Calculated properties

According to OFR2, Mn2Ni2Au in P4/mbm has a calculated Eg of 0.00 eV.

At the DFT (LDA) level, ordered Hf0.5Ti1.5Si in Fmm2 shows a DOS within ~0.2 eV of EF of 0.533 states/eV per atom.

Experimentally, Fe (fcc, Fm-3m) has a saturation moment per atom of 2.5 μB (film, metastable fcc, epitaxial, high-spin, lattice constant 3.65 A). According to MS-B86bl, fcc Fe (-1.5% uniaxial deformation along [110], cell otherwise fixed) has a magnetic moment of 2.69 μB per atom.

At the DFT-PBEsol level, InGaAlSb3 in Cm (-1.5% uniaxial deformation along [001]) shows a cell volume per atom of 30.5 Å³/atom.

According to DFT-PBEsol, SrAg4 in I4/mmm (remark: without LO-TO splitting) has a highest-frequency Γ mode without LO–TO splitting of 179 cm⁻¹.

According to r2SCAN-L, HfTi2SnS8 in P3m1 has a calculated direct band gap of 0.679 eV.

At the r2SCANh level, Mg2Cd2ZnS5 in R3m shows a calculated Eg of 2.09 eV.

At the DFT (r2SCAN) level, Fe6BN2 in P-31m (pressurized to 15 GPa) (remark: doubtful) shows a cell volume per atom of 9.6 Å³/atom.

At the hybrid DFT (HSE06) level, CoNi in Pmma (pressurized to 20 GPa) shows a calculated Eg of 0.00 eV.

Experiment gives La3Ni2O6 (I4/mmm) at ambient pressure a volume of 13.83 Å³/atom (298 K, diffraction). At the DFT (r2SCAN) level, La3Ni2O6 in I4/mmm (pressurized to 2 GPa) shows a cell volume per atom of 13.5 Å³/atom.

At the hybrid DFT (HSE06) level, Mn2C in P63/mmc shows a calculated Eg of 0.00 eV.

According to r2SCAN+rVV10, ZrTaSnTe6 in Cm has a cell volume per atom of 30.6 Å³/atom.

According to DFT-PBEsol, Si2N2O in Cmc21 (+3.6% shear deformation between [100] and [001]) has a calculated Eg of 4.91 eV.

At the rev-vdW-DF2 level, HfSnS3Se in Cm (-0.8% uniaxial deformation along [010]) shows a DOS within ~0.2 eV of EF of 0.164 states/eV per atom, an energy difference ΔE with respect to the unstrained lattice of 0.348 meV atom⁻¹ and a uniaxial tensile stress (negative in compression) of -0.718 GPa.

According to r2SCAN+rVV10, NbZnCd2In3 in C2/m has a cell volume per atom of 21.5 Å³/atom.

According to r2SCAN+rVV10, Ba4PtPd in C2/m has a cell volume per atom of 44.8 Å³/atom.

According to MACE-MPA-0 (machine-learned potential), Ca2CdO3 in P-3m1 (with the lattice vectors of Ca2MgO3) has an isotropic shear modulus μ (Hill approximation) of 79.35 GPa, a Hill-averaged Young's modulus of 207.0 GPa, an elastic constant C11 of 283.6 GPa, an elastic constant C12 of 120.8 GPa, an elastic constant C13 of 127.0 GPa and an elastic constant C33 of 268.1 GPa.

According to DFT-PBEsol, La4AgAuGe4 in Cm (with the lattice vectors of La4AgAuSi4) has a nearest-neighbor distance averaged over all atoms of 2.766 angstrom and a Ge-site bond distance averaged over the first neighbor shell of 2.548 angstrom.

According to EAM (force field), σ-Ta2Al in P42/mnm (-0.5% uniaxial deformation along [100]) has a cell volume per atom of 18.1 Å³/atom.

At the HSE06+D3 level, Hf4O4TeS3 in Amm2 shows a cell volume per atom of 16.3 Å³/atom.

According to DFT (LDA), Mg2CdZnS4 in P3m1 (under biaxial strain of +1.2% in the (0001) plane) has an effective mass of electrons of 0.19 mₑ.

At the DFT-PBEsol level, Y2Zn17 in R-3m (+2.4% biaxial (0001) strain at constant perpendicular cell length) shows an optical reflectance for 589 nm light of 67.44 %, a real refractive index (589 nm) of 4.126, an extinction coefficient k at 589 nm of 4.940, a real refractive index (193 nm) of 0.386 and an extinction coefficient k at 193 nm of 2.071.

At the DFT (r2SCAN) level, SrAl2HfO6 in P-6m2 shows a heat of formation of -2.43 eV atom⁻¹.

At the DFT (r2SCAN) level, Y2Co6Al3B in P-6m2 (-3% uniaxial deformation along [0001]) (remark: doubtful) shows a near-EF spin polarization of -43.58 %, an energy difference ΔE with respect to the unstrained lattice of 7.333 meV atom⁻¹ and a uniaxial tensile stress (negative in compression) of -5.425 GPa.

According to DFT (r2SCAN), NbWMo in Cmme (pressurized to 16 GPa) has a cell volume per atom of 15.5 Å³/atom.

At the r2SCAN+rVV10 level, C10H10O2S2 in C2/c (under biaxial strain of -0.75% in the (010) plane) shows an energy difference ΔE with respect to the unstrained lattice of 0.120 meV atom⁻¹ and a mean biaxial stress (tension positive) of -0.292 GPa.

At the PET-OMAD-S (machine-learned potential) level, Hg3HfSe2Br6 in P21/c (+2.25% shear deformation between [100] and [010]) shows an energy difference ΔE with respect to the unstrained lattice of 0.538 meV atom⁻¹ and a shear component of the stress tensor of 0.267 GPa.

According to DFT (LDA), Pd6IrPt in P4/mmm has a calculated Eg of 0.00 eV.

According to DFT-PBEsol, Cr3S4 in R-3 (pressurized to 2 GPa) has a DOS within ~0.4 eV of EF of 0.614 states/eV per atom.

At the rev-vdW-DF2 level, TeO2 in C2/c shows an effective mass of electrons of 0.46 mₑ.

At the HSE12 level, Sr4Zr4O11 in Amm2 shows a calculated Eg of 1.34 eV.

According to rev-vdW-DF2, MgVI4 in C2/m (spiral magnetic structure, 120° turn angle) has a nearest-neighbor distance averaged over all atoms of 2.875 angstrom.